Simulation summary

Al4PAsSb2 (P-4m2, tetragonal) by HSE06 → calculated band gap 1.29 eV
alpha-Zr, shear strain of +4.5% between the [11-20] and [0001] directions by GGA-PBEsol → calculated band gap 0.00 eV; vs expt.: unstrained Zr (P63/mmc): band gap 0 eV (a metal, no gap)
La2AlTe (P4/mmm, tetragonal) by GGA-PBEsol → calculated band gap 0.00 eV
Sn2PtS3Se3 (Cm, monoclinic) by r²SCAN → calculated band gap 1.17 eV
Hf2TaN2 (R-3m, rhombohedral) by GGA-PBEsol → calculated band gap 0.00 eV
Mg3Y (Pm-3m, cubic) by WC → calculated band gap 0.00 eV
SrAgZn2Sn (Imm2, orthorhombic) by GGA-PBEsol → calculated band gap 0.00 eV
Sn7C (P-43m), +4.5% shear strain between [001] and [110] by HSE06 → calculated band gap 0.00 eV
zircon LuVO4, under uniaxial strain of +2% in the [110] direction by HSE06 → calculated band gap 4.48 eV; vs expt.: unstrained LuVO4 (I41/amd): band gap 3.8 eV (single crystal)
stannite-type Cu2HgGeS4, uniaxially strained by -2.25% along [110], zero transverse strain by TASK → calculated band gap 0.82 eV; vs expt.: unstrained Cu2HgGeS4 (high-temperature orthorhombic, Pmn21): band gap 1.6 eV
TiRuGe (P-6m2) by HSE06 → calculated band gap 0.00 eV
Ba2GaSbO6 (Fm-3m, cubic) by HSE06 → calculated band gap 2.17 eV
Sr3CaPb2Sn2O12 (P1, triclinic) by GGA-PBEsol → calculated band gap 1.34 eV
TiMo3S6Te2 (P3m1, trigonal), biaxial ε∥ = +1.5%, (0001) plane by HSE06+D3(BJ) → calculated band gap 0.00 eV
Sr2BiNbO6 (R-3) by HSE06 → calculated band gap 3.04 eV
ZnGePAs (Cc, monoclinic) by HSE06 → calculated band gap 1.61 eV
PbHgSSe (P3m1, trigonal) by HSEsol → calculated band gap 1.35 eV
SiAs (R-3m, rhombohedral) by HSEsol → calculated band gap 0.98 eV; vs expt.: SiAs (C2/m): band gap 1.45 eV (powder, diffuse reflectance)
Cu2Ga2TeS3 (C2, monoclinic) by HSE06 → calculated band gap 1.81 eV
InGa4AsP4 (R3m, rhombohedral) by GGA-PBEsol → calculated band gap 0.82 eV
Ag2TeF6 (R-3, rhombohedral) by TM → calculated band gap 2.75 eV
Y4In3GaSe2 (Pm, monoclinic), under uniaxial strain of +1.6% in the [010] direction by r²SCAN → calculated band gap 0.00 eV
Rb4H2O2BrCl (Pm, monoclinic) by HSE06 → calculated band gap 5.05 eV
Y6AlGaN2 (Fm-3m, cubic), shear strain of +2.25% between the [110] and [001] directions by HSE06 → calculated band gap 0.00 eV